Calculated properties

Formula & Space group & Functional & Remark & Result & experiment \\
\hline
diamond cubic Si & - & r2SCAN & - & isotropic modulus of rigidity 68.5 GPa; Young's modulus (isotropic average) 166 GPa; ν_iso 0.214; elastic constant C11 168 GPa; elastic constant C12 61.5 GPa; elastic constant C13 61.5 GPa & shear modulus = 68.1 GPa (treated as isotropic solid), Young's modulus = 169 GPa (single crystal, bulk crystal), Poisson's ratio = 0.22 (298 K), C11 = 167.72 GPa, C12 = 65.23 GPa (diamond cubic, single crystal), C13 = 63.9 GPa (single crystal, literature standard; sample axes, axes 1 and 2 not cube axes) \\
CaFe4Sb12 skutterudite & - & BEEF-vdW & - & ΔHf -0.07 eV per atom & - \\
alpha-Al2O3 & R-3c & optB88-vdW & - & mean atomic volume 8.7 Å³/atom & volume = 8.48 Å³/atom (diffraction) \\
Na2IrO3 & C2/m & HSE06+D3 & without LO-TO splitting & highest-frequency Γ mode without LO–TO splitting 605 cm^-1 & - \\
hcp Tb & P63/mmc & revPBE & 4f moments left out & spin magnetic moment of Tb 0.00 μB & ordered moment = 9.5 μB (hcp, for Tb, neutron diffraction) \\
CdCl2 & R-3m & revPBE & it relaxed far from the starting structure; without LO-TO splitting & highest-frequency Γ mode without LO–TO splitting 199 cm^-1 & - \\
LaPO4 & P21/c & r2SCAN & - & elastic constant C33 183 GPa; elastic constant C44 46.8 GPa; elastic constant C66 47.2 GPa & - \\
B19 TiPt & Pmma & MS2 & - & ΔHf -0.97 eV per atom & - \\
Rb2CO3 & P2_1/c, #14 & r2SCAN & - & lattice parameter along the a axis 5.875 Å; length of lattice vector b 10.059 Å; lattice parameter c 7.406 Å; unit-cell angle β 98.25 degrees & - \\
ferruccite (NaBF4) & Cmcm, #63 & r2SCAN & - & ΔHf -3.16 eV per atom & formation enthalpy = -1845 kJ/mol, or -3.187 eV/atom (298 K, Kubaschewski's thermochemical tables) \\
rhodium sulfide Rh2S3 & Pbcn, #60 & optB88-vdW & - & lattice parameter along the a axis 8.568 Å; length of lattice vector b 6.053 Å; lattice parameter c 6.203 Å & a = 8.462, b = 5.985, c = 6.138 Å (diffraction, on the paper's own axes) \\
Al & Fm-3m & revPBE+D3 & - & mean atomic volume 15.4 Å³/atom & volume = 16.41 Å³/atom (diffraction) \\
AuCu3-type LuPt3 & - & AM05 & - & mean atomic volume 16.2 Å³/atom & volume = 16.33 Å³/atom (diffraction) \\
KClO4 & Pnma & B3LYP & of the electrons alone, at long wavelengths & real part of the refractive index 1.44; optical birefringence 0.00300 & refractive index = 1.4717 \\
L12 YPt3 & Pm-3m, #221 & HSE06 & - & lattice parameter along the a axis 4.087 Å & a = 4.075 Å (ordered Cu3Au type) \\
iodargyrite (AgI) & - & PBE & - & mean atomic volume 36.4 Å³/atom & volume = 34.03 Å³/atom (diffraction) \\
Gd(NO3)(OH)2 & P2_1, #4 & LDA & in its own antiferromagnetic order & magnetization M 0.00 μB/atom & - \\
monoclinic Ga2O3 & - & RPBE & - & elastic constant C33 293 GPa; elastic constant C44 35.9 GPa; elastic constant C66 86.7 GPa & - \\
C15 TaCo2 & Fd-3m & PBE & - & ΔHf -0.23 eV per atom & - \\
wurtz-stannite AgCd2GaS4 & - & r²SCAN+D4 & - & mean atomic volume 23.2 Å³/atom & volume = 23.30 Å³/atom (293 K, diffraction) \\
barium yttrium zinc oxide BaY2ZnO5 & Pnma, #62 & PBEsol & - & mean atomic volume 13.6 Å³/atom & volume = 13.81 Å³/atom (diffraction) \\
m-LaVO4 & - & r2SCAN & - & lattice parameter along the a axis 6.724 Å; length of lattice vector b 7.290 Å; lattice parameter c 8.400 Å; unit-cell angle β 125.73 degrees & b = 7.281, c = 6.722 Å (monoclinic (monazite type), powder, P21/n setting, XRD reference data, on the paper's own axes) \\
MnWO4 & P2/c & r2SCAN & - & lattice parameter along the a axis 4.777 Å; length of lattice vector b 5.749 Å; lattice parameter c 4.981 Å; unit-cell angle β 91.04 degrees & a = 4.823, b = 5.753, c = 4.992 Å (monoclinic wolframite, 1.5 K, diffraction, on the paper's own axes) \\
A15 Nb3Al & Pm-3n, #223 & r2SCAN & - & ΔHf -0.23 eV per atom & formation enthalpy = -77 kJ/mol (powder, 298 K, Knudsen effusion vapour pressure) \\